- InS [R3m]: PBE+D3(BJ) cell volume per atom 26.1 A^3/atom; vs measured: InS (Pnnm): volume 23.29 Å³/atom (diffraction)
- S4Se3Sn3TeTi [Cm]: r2SCAN cell volume per atom 25.5 A^3/atom
- C4NbWZr2 [P-1]: PBEsol cell volume per atom 11.5 A^3/atom
- NbScSi2 [Pmc21]: PBE cell volume per atom 16.4 A^3/atom
- Hf7TiC5 [Cm]: SevenNet-l3i5 (machine-learned potential) cell volume per atom 15.1 A^3/atom
- AsLi6Sb [Amm2]: PBEsol cell volume per atom 17.7 A^3/atom
- O4SnTi [Cmmm]: LDA cell volume per atom 10.9 A^3/atom
- N3TaW2 [P-62c]: SevenNet-0 (machine-learned potential) cell volume per atom 10.7 A^3/atom